Computed values

When CuInO2 (R-3m) is measured, the volume is 13.60 Å³/atom (diffraction). We ran HSE06+D3 on delafossite CuInO2 [R-3m] and found that its cell volume per atom is 13.4 Å3/atom. When ErPt2 (Fd-3m) is measured, the volume is 18.11 Å³/atom (diffraction). We ran HSEsol on ErPt2 [Fd-3m, no. 227] and found that its cell volume per atom is 17.8 Å3/atom. When TiPd3 (Pm-3m) is measured, the volume is 13.94 Å³/atom (diffraction). When Ni3Ti-type TiPd3 is calculated with DFT-HSE06, the cell volume per atom is 14.7 Å3/atom. Experimentally, KInS2 (C2/c) has a volume of 27.91 Å³/atom (diffraction). When KInS2 [C2/c] is calculated with BEEF-vdW, the cell volume per atom is 29.7 Å3/atom.